According to r2SCAN, Cs2TiBr5I (I4mm) (+1% biaxial strain in the (110) plane, other dimensions held) has a theoretical direct band gap of 1.465 eV.

At the r2SCAN level, beta-LiRhO₂ shows a theoretical direct band gap of 1.845 eV.

According to PBEsol, CaBiTe3 (C2/m) has a theoretical direct band gap of 0.666 eV.

According to r2SCAN, NaCl-type sodium bromide (+2% [110] uniaxial strain, lateral dimensions fixed) has a theoretical direct band gap of 4.917 eV. As measured, unstrained NaBr (NaCl structure, Fm-3m) has a band gap of 7.5 eV.

According to r²SCAN0, CdSiP2 (I-42d) (+1% biaxial strain in the (100) plane) has a theoretical direct band gap of 2.871 eV. Experiment gives unstrained CdSiP2 (I-42d) a smallest direct gap of 2.65 eV (298 K).

According to HSE06, LiZnP (F-43m) (at 9 GPa) has a theoretical direct band gap of 3.168 eV.

According to PBEsol, tetragonal NaLiTeO₄ (I-4, tetragonal) (+2.4% [110] uniaxial strain, lateral dimensions fixed) has a theoretical direct band gap of 3.030 eV.

At the HSE06 level, Al5As4Sb (I-4) (+1.6% uniaxial strain along [001]) shows a theoretical direct band gap of 2.317 eV.

At the r2SCAN level, orthorhombic In₃GaAl₂P₆ (Pmm2, orthorhombic) shows a theoretical direct band gap of 1.908 eV.

At the HSE06 level, Cd2I3Cl3 (C2) (+3% biaxial strain in the (001) plane) shows a theoretical direct band gap of 3.570 eV.

According to PBEsol, tetragonal MgAg₂SiSe₄ (I-42m, tetragonal) has a theoretical direct band gap of 0.709 eV.

According to HSE06, Ba3MoO6 (C2/m) (+0.75% biaxial strain in the (001) plane) has a theoretical direct band gap of 3.756 eV, an elastic strain energy of 0.634 meV atom⁻¹ and an average in-plane stress (tensile positive) of 0.794 GPa.

According to PBEsol, monoclinic Cu2GeS3 (Cc) (remark: doubtful: the gap is so narrow that the bands may be crossed or inverted) has a theoretical direct band gap of 0.157 eV. In experiments on it, the band gap is 1.59 eV (exciton photoluminescence).

At the PBE0 level, cubic HfPtSi (F-43m, cubic) (+2% [001] uniaxial strain, lateral dimensions fixed) shows a theoretical direct band gap of 3.604 eV.

According to LDA, rhombohedral CsClF₆ (R-3, rhombohedral) (+1.6% equibiaxial strain in (0001), other strain components zero) has a theoretical direct band gap of 3.476 eV.

According to HSE06, NaRhSSe (R3m) has a theoretical direct band gap of 1.935 eV.